DFT results

Task: estimate the HISS result for Co$_4$Fe$_8$Ge$_3$Pb (P$\bar{4}$3m).
Answer: magnetic moment per atom 1.95 μ_B/atom

Task: estimate the LDA result for SnTi$_3$ (Pm$\bar{3}$m).
Answer: mean atomic volume 16.9 Å³ per atom

Q: What does B1WC give for HfPtS$_8$Sn$_2$ (P3m1) (+3.6% equibiaxial strain in (0001))?
A: The photon energy at which the absorption coefficient reaches 10 μm⁻¹ is 2.247 eV, the power reflection coefficient at 589 nm is 31.44 %, the n(589 nm) is 3.541, the extinction coefficient κ (λ = 589 nm) is 0.196, the n(193 nm) is 2.526 and the extinction coefficient κ (λ = 193 nm) is 1.865.

Q: What does rev-vdW-DF2 give for Ge$_2$SSe (Pmn2$_1$) (+1.6% equibiaxial strain in (010)) (remark: doubtful)?
A: The effective mass of electrons is 0.27 m₀.

Q: What does PET-OMat-S (machine-learned potential) give for LiPt$_5$ (P4/mmm)?
A: The second-order elastic constant C$_{44}$ is 60.69 GPa, the Poisson's ratio (Hill) is 0.319, the polycrystalline P-wave velocity is 3.207 km/s, the speed of sound (shear waves, polycrystal) is 1.654 km/s and the Debye temperature derived from elastic moduli is 223.2 K.

Task: estimate the SCAN+rVV10 result for AlC$_4$LiN$_4$ (P$\bar{4}$3m).
Answer: mean atomic volume 20.4 Å³ per atom

Q: What does WC give for AsCu$_3$ (Pm$\bar{3}$m)?
A: The mean atomic volume is 12.7 Å³ per atom.
Experiment gives AsCu3 (P-3c1) a volume of 13.48 Å³/atom (diffraction).

Q: What does PBEsol+SOC give for Co$_2$Fe$_2$Sn (R$\bar{3}$m)?
A: The magnetic moment per atom is 1.57 μ_B/atom.

Q: What does HSE06 give for BaCaAsBr (R-3m) (remark: doubtful: it includes the strain energy of another functional's geometry)?
A: The ΔH$_f$ is -1.76 eV atom⁻¹.

Task: estimate the BEEF-vdW result for BaSiP2O8 (C2/m).
Answer: hole effective mass (harmonic mean over directions) 2.051 m₀

Task: estimate the LDA result for C$_2$H$_{18}$CdN$_2$O$_{12}$S$_2$ (P$\bar{1}$) (under 0.5 GPa).
Answer: hole effective mass (harmonic mean over directions) 3.839 m₀

Q: What does WC give for GeS$_2$Sc$_2$Te$_2$ (Imm2) (remark: doubtful: it includes the strain energy of another functional's geometry)?
A: The ΔH$_f$ is -1.04 eV atom⁻¹.

Task: estimate the r2SCAN result for BiMn$_2$Sb (R$\bar{3}$m).
Answer: bulk modulus B$_0$ 61 GPa

Q: What does GW (G0W0 from r²SCAN) give for CdMg$_3$SeTe$_4$Zn (Cm)?
A: The calculated direct band gap is 2.654 eV.

Q: What does rVV10 give for C2H6Cl5SeTa (Cmc21)?
A: The mean atomic volume is 17.0 Å³ per atom.

Q: What does r²SCAN+SOC give for PdPtV (Fddd)?
A: The electronic DOS in a window of about ±0.4 eV centered on the Fermi energy is 0.741 states/eV per atom.

Q: What does r²SCAN+D3(BJ) give for epsilon-dititanium nitride (P4$_2$/mnm) (-4.5% [001] uniaxial strain)?
A: The calculated E$_{gap}$ is 0.00 eV.

Q: What does PBEsol give for Au$_3$Sn (I4/mmm)?
A: The ΔH$_f$ is -0.08 eV atom⁻¹.

Task: estimate the vdW-DF-cx result for Si$_5$Sn (Fmm2) (remark: doubtful: it includes the strain energy of another functional's geometry).
Answer: ΔH$_f$ 0.19 eV atom⁻¹

Task: estimate the HSE06 result for MnMoP$_2$ (P6$_3$/mmc) (remark: doubtful).
Answer: ΔH$_f$ -0.53 eV atom⁻¹

Task: estimate the SevenNet-0 (machine-learned potential) result for InSbP2O8 (C2/m) (remark: without LO-TO splitting).
Answer: highest-frequency Γ mode without LO–TO splitting 1153 cm⁻¹

Task: estimate the PET-OMat-S (machine-learned potential) result for Ca$_2$SiZn (Fm$\bar{3}$m).
Answer: mean atomic volume 23.9 Å³ per atom

Q: What does mTASK give for orthorhombic silver indium disulfide?
A: The calculated E$_{gap}$ is 1.86 eV.
As measured, AgInS2 (Pna21) has a band gap of 1.96 eV (orthorhombic, single crystal).

Q: What does vdW-DF2 give for GeIn$_2$O$_6$Pt (R3) (ε = +3.6% along [0001], all other strain components zero)?
A: The E$_{strain}$ is 5.825 meV per atom and the uniaxial stress σ (positive in tension) is 3.953 GPa.

Q: What does LAK give for Ca$_2$Cr$_3$Ni$_3$P$_6$Sr (F222) (under 9 GPa)?
A: The electronic DOS in a window of about ±0.4 eV centered on the Fermi energy is 0.501 states/eV per atom.

Q: What does r2SCAN give for Pt$_2$Sn$_5$ (R$\bar{3}$m)?
A: The ΔH$_f$ is -0.31 eV atom⁻¹.

Q: What does HSE06 give for Fe$_7$Sn (I4/mmm)?
A: The calculated E$_{gap}$ is 0.00 eV.

Q: What does r2SCAN give for RbZn2Br5 (C2) (on the lattice of RbZn2I5)?
A: The calculated direct band gap is 4.039 eV.

Task: estimate the HSE06 result for CdSSe$_2$Te$_3$Zn$_5$ (Pm).
Answer: calculated E$_{gap}$ 1.65 eV

Q: What does vdW-DF-cx give for MnNa$_2$S$_4$Sn (I$\bar{4}$) (at the lattice parameters of Na$_2$MnSnSe$_4$)?
A: The magnetic moment per atom is 0.00 μ_B/atom.

Q: What does PBEsol give for V3GaC (Cmcm, #63) (at 3 GPa)?
A: The electronic DOS in a window of about ±0.2 eV centered on the Fermi energy is 0.606 states/eV per atom.

Task: estimate the r²SCAN+rVV10 result for AuPd$_2$Tl (P4$_2$/mmc).
Answer: calculated E$_{gap}$ 0.00 eV